When CaTa₂O₆ in No. 136 (under biaxial strain of +1.6% in the (100) plane) is calculated with CHGNet 0.3.0 (machine-learned potential), the volume is 13.0 Å³/atom. Experimentally, unstrained CaTa2O6 (Pnma) has a volume of 12.41 Å³/atom (diffraction).
When MoPtSe4 in P-6m2 is calculated with DFT (LDA), the density of states within about 0.2 eV of the Fermi level is 0.559 states/eV per atom.
When RuTaO4 in Cmmm is calculated with WC, the net moment is 0.05 μB/atom.
We ran vdW-DF on a free-standing 2D crystal of GeBiSbS₄ (uniaxial strain εyy = +1%, y in-plane and ⊥ shortest lattice vector) and found that its energy relative to the unstrained cell is 0.466 meV/atom and its uniaxial stress, positive in tension is 0.716 N/m.